| compound | space group | system | functional | remark | result | expt. |
|---|---|---|---|---|---|---|
| HfTiGe2O8 | I-4 | 1 + 1 superlattice | r²SCAN | - | density 7.000 g/cm³; mean distance to the nearest neighbour 1.823 Å; lattice constant a 4.779 Å; lattice constant c 10.38 Å; mean distance from Hf to its 8 nearest neighbours 2.171 Å; mean distance from Ti to its 8 nearest neighbours 2.120 Å | - |
| orthorhombic Sr$_{2}$InSi | Amm2 | - | GGA-PBEsol | - | formation energy -0.4 eV per atom | - |
| tetragonal CaRhSi | P4/nmm | - | optB88-vdW | doubtful: it includes the strain energy of another functional's geometry | formation energy -0.9 eV per atom | - |
| trigonal HfZrNi$_{2}$Cu$_{2}$Al$_{2}$ | P$\bar{3}$m1 | (2+2) SL | HSE06 | - | formation energy -0.5 eV per atom | - |
| Cr2P | Fm-3m | - | GGA-PBEsol | - | net magnetic moment 1.1 μB per atom | - |
| tetragonal Cd$_{2}$SiGeN$_{4}$ | I$\bar{4}$ | (3+3) SL | PET-OMAD-S (machine-learned potential) | - | volume 12 Å³ per atom | - |
| orthorhombic TbYCuInC | Pmm2 | (2+2) SL | SevenNet-0 (machine-learned potential) | - | shear modulus (Hill average) 29.42 GPa; Young's modulus (Hill average) 79.01 GPa; Poisson's ratio (Hill average) 0.343; longitudinal speed of sound in a polycrystal 4.156 km/s; transverse speed of sound in a polycrystal 2.032 km/s; elastic Debye temperature 248.6 K | - |
| tetragonal Hf$_{2}$Ir$_{3}$ | I4/mmm | - | GGA-PBEsol | - | density of states within about 0.4 eV of the Fermi level 0.763 states/eV per atom | - |
| RbScSeS | Pm | 3 + 3 superlattice | GGA-PBEsol | doubtful | mean electron effective mass 0.72 electron masses | - |
| monoclinic Cs$_{2}$AuCuTe$_{2}$ | C2/m | - | GGA-PBEsol | - | mean electron effective mass 0.29 electron masses | - |
| CrB-type nickel monoboride | - | - | LDA | - | formation energy -0.3 eV per atom | formation enthalpy = -46 kJ/mol (quoted from thermochemical reference data) |
| tetragonal Zn$_{4}$S$_{2}$TeSe | I$\bar{4}$ | (1+1) SL | SCAN+rVV10 | - | calculated band gap 1.8 eV | - |
| A15 Ti$_{3}$Au | - | - | GGA-PBEsol | - | volume 16 Å³ per atom | volume = 16.54 Å³/atom (diffraction) |
| orthorhombic ScInN$_{2}$ | Cmmm | (1+1) SL | HSE06 | - | calculated band gap 2.5 eV | - |
| B19 WIr | - | - | GGA-PBEsol | - | volume 15 Å³ per atom | volume = 14.78 Å³/atom (diffraction) |
| tetragonal FeCo$_{4}$Pd$_{3}$ | I4/mmm | - | GGA-PBEsol | doubtful | formation energy 0.1 eV per atom | - |
| tetragonal CuIrAl$_{4}$ | P4/mmm | (1+1) SL | PET-OMAD-S (machine-learned potential) | - | bulk modulus 107 GPa | - |
| purple plague (AuAl2) | Fm-3m | - | HSE06 | - | density of states within about 0.4 eV of the Fermi level 0.258 states/eV per atom | - |
| LuOBr | - | sheet | HSE06+D3 | - | calculated band gap 5.2 eV | - |
| orthorhombic MnFeCo$_{2}$Si$_{2}$ | Pmc2$_{1}$ | (1+1) SL | PET-OMat-S (machine-learned potential) | - | volume 12 Å³ per atom | - |
| tetragonal AlGaSnBi$_{2}$ | P4/nmm | (1+1) SL | GGA-PBEsol | - | formation energy 0.1 eV per atom | - |
| monoclinic Mo$_{2}$NiPt | P2/m | (4+4) SL | r²SCAN | - | density 13.12 g/cm³; mean distance to the nearest neighbour 2.625 Å; lattice constant a 4.837 Å; lattice constant b 2.686 Å; lattice constant c 17.36 Å; β of the conventional cell 90.26 ° | - |
| monoclinic Mg$_{2}$SnSiN$_{4}$ | Pm | (2+2) SL | HSE06 | - | calculated band gap 2.4 eV | - |
| cubic FeCo$_{2}$Zn | Fm$\bar{3}$m | - | LDA | - | volume 11 Å³ per atom | - |
| tetragonal CdSiN$_{2}$ | I$\bar{4}$2d | - | LDA | doubtful: it includes the strain energy of another functional's geometry | formation energy -1.1 eV per atom | - |
| monoclinic IrRhSi$_{2}$ | P2$_{1}$/m | (1+1) SL | PET-OMat-S (machine-learned potential) | - | volume 14 Å³ per atom | - |
| cubic MgZnC | F$\bar{4}$3m | (1+1) SL | SevenNet-l3i5 (machine-learned potential) | - | bulk modulus 123 GPa | - |
| trigonal Bi$_{2}$Se$_{2}$ICl | P3m1 | (2+2) SL | rev-vdW-DF2 | - | formation energy -0.6 eV per atom | - |
| tetragonal TaNbS | P4mm | (1+1) SL | LDA | - | density of states within about 0.4 eV of the Fermi level 0.558 states/eV per atom | - |
| triclinic Sr$_{2}$Sb$_{2}$O$_{4}$BrCl | P$\bar{1}$ | (2+2) SL | HSE06 | - | calculated band gap 4.4 eV | - |
| HfTaS₂Se₂ | Cm | - | LDA | doubtful: it includes the strain energy of another functional's geometry | formation energy -1.2 eV per atom | - |
| orthorhombic BaSrMg$_{6}$Ag$_{4}$ | Pmmm | (1+1) SL | GGA-PBEsol | - | density of states within about 0.4 eV of the Fermi level 0.542 states/eV per atom | - |